Calculated properties

[HSE06] ZrSnI6 [P-31c, no. 163]: computed direct band gap = 2.14 eV, computed E_g (with SOC) = 1.99 eV
[r2SCAN] La2PdCu5 [Cmcm, no. 63]: bulk modulus B_0 = 87 GPa
[B3LYP] La7YAg8O16 [R-3m]: net magnetization = 0.00 μ_B/atom
[r2SCAN] beta-magnesium molybdate: high-frequency dielectric constant ε_∞ (r2SCAN) = 3.17
[DD-r²SCANH with spin-orbit coupling] ordered Ga0.875Al0.125As [F-43m, no. 216]: computed bandgap = 1.48 eV
[G0W0@r²SCAN (with r²SCAN's spin-orbit coupling added)] Ag2ZnSiO4 [Pc, no. 7]: computed min. direct gap (G0W0, incl. SOC) = 2.70 eV, computed energy difference between the lowest direct and fundamental quasiparticle gaps (G₀W₀ including spin–orbit coupling) = 0.13 eV
[r2SCAN] RuIr4 [I4/m, no. 87]: mean atomic volume = 14.1 A^3/atom
[r²SCAN+U] Sr15Ni16NbO48 [P1, no. 1]: crystal density = 5.34 g/cc
[HSE06 with spin-orbit coupling where it matters, at 300 K] Tl2HgSiSe4 [I-42m, no. 121]: valence-band DOS effective mass m_d* from HSE06 = 1.22 m0
[r²SCAN+U+rVV10] Zn2WO4 [C2/c]: crystal density = 6.82 g/cc, signed distance to the hull of all other phases (positive above) = 141 meV per atom
[r2SCAN] Cu2ZrSn [Fm-3m, no. 225]: crystal density = 8.52 g/cc, signed distance to the hull of all other phases (positive above) = 158 meV per atom, atomisation energy per atom = 4.34 eV per atom, Fermi-level density of states = 0.38 per eV per atom
[HSE06] orthorhombic germanium(II) sulfide [Pnma, no. 62]: computed direct band gap = 1.76 eV [experiment: smallest direct gap = 1.59 eV (single crystal, 295 K, photoreflectance)]
[r2SCAN] Ni2GaO4 [Fd-3m, no. 227]: maximum magnetic moment on an individual atom = 1.33 Bohr magnetons, magnetisation μ_0M = 0.51 T, abs(P(E_F)) = 100 %, lowest energy among non-FM spin configurations, referenced to FM = 8 meV per magnetic atom
[r2SCAN] D019 Fe3Ge [P6_3/mmc, no. 194], elements: metals: energy cost of the most favourable interchange of two atoms of different species = 1.65 eV
[r²SCAN+rVV10] MgAl2Te4 [R-3m, no. 166], (0001) surface: ionization potential (IP) = 4.66 eV
[r2SCAN] BaFe3As3 [P2_1/m, no. 11]: crystal density = 6.03 g/cc, signed distance to the hull of all other phases (positive above) = 44 meV per atom, atomisation energy per atom = 4.00 eV per atom, Fermi-level density of states = 0.25 per eV per atom
[HSE06] CaLu2Se4 [Pnma, no. 62]: computed bandgap = 1.99 eV
[r²SCAN+rVV10] Ca3Cu4Ge4 [Immm, no. 71]: crystal density = 5.34 g/cc, signed distance to the hull of all other phases (positive above) = 11 meV per atom, atomisation energy per atom = 4.05 eV per atom, Fermi-level density of states = 0.37 per eV per atom
[r²SCAN+rVV10] SrZn2As2 [Pnma, no. 62]: mean atomic volume = 21.6 A^3/atom
[r²SCAN+rVV10] CaGaO2Cl [C2/m, no. 12], (001) surface: semilocal EA = 2.38 eV, E_vac − E_VBM (semilocal DFT) = 6.92 eV
[r²SCAN+rVV10] MgHg2Cd2Se5 [I-4m2]: net magnetization = 0.00 μ_B/atom
[HSE06] disilver sulfide [Cmcm, no. 63]: computed bandgap = 2.09 eV [experiment: Ag2S (P21/c): band gap = 1.1 eV (approximate)]
[r2SCAN] Zr7Ta8VC16 [P-1, no. 2], NSP calculation: formation enthalpy = -0.84 eV per atom
[r²SCAN+rVV10] NdSbSe [P4/nmm, no. 129]: mean atomic volume = 26.8 A^3/atom